Simulation summary

1. SnS in P6_3/mmc: DFT (r2SCAN) lattice constant a 3.973 Å, length of lattice vector c 7.284 Å, crystal density 5.028 g/cm3, avg. NN distance rNN 2.929 Å; vs expt.: SnS (orthorhombic, Pnma): density = 5.22 g/cm³ (298 K)
2. ordered Hg0.8Zn0.2Se0.2Te0.8 in R3m: DFT (r2SCAN) E_f -0.3 eV per atom
3. Ti4PtS10 in C2/m, +1% biaxial strain in the (001) plane: r²SCAN+rVV10 energy relative to the unstrained structure 1.645 meV atom⁻¹, ⟨σ∥⟩ (tension positive) 1.558 GPa
4. LaCoNb2O7Br in P4/mmm, biaxially strained by -1.5% in the (001) plane: TASK DOS within ~0.4 eV of EF 0.235 states/eV per atom, spin polarization near EF -98.56 %, maximum spin magnetic moment on a single atom 2.695 Bohr magnetons
5. NaNbWO6 in P-42_1m, biaxially strained by +1% in the (001) plane: DFT-PBEsol (remark: doubtful) me* 0.85 m0
6. Na5CuN2 in I4/mmm: DFT (r2SCAN) volume per atom 23 Å^3/atom
7. HfSnS3Se in Cm: r²SCAN+D3(BJ) volume per atom 24 Å^3/atom
8. Sr3AsClBr2 in P4/mmm: revPBE0 calculated minimum direct energy gap 3.093 eV
9. CsScH2P2O8 in P21/c, +4.5% uniaxial strain along [100]: DFT (r2SCAN) volume per atom 13 Å^3/atom; vs expt.: unstrained CsScH2P2O8 (P21/c): volume = 12.88 Å³/atom (295 K, diffraction)
10. TiTaRe3 in Fmm2, biaxially strained by -3.6% in the (001) plane: DFT (r2SCAN) lattice constant a 3.013 Å, b 4.357 Å, length of lattice vector c 22.61 Å, crystal density 17.62 g/cm3, avg. NN distance rNN 2.649 Å, d_min(Ta–first shell) 2.649 Å
11. Mg4Pt3Hg in P4/mmm: DFT (r2SCAN) E_f -0.7 eV per atom
12. ordered Cd0.5Zn0.5S in P-4m2, (110) biaxial strain, ε∥ = +1.6%, ε⊥ = 0: DFT-PBEsol frequency of the lowest Γ-point optical mode (negative values denote imaginary frequencies) 47.47 1/cm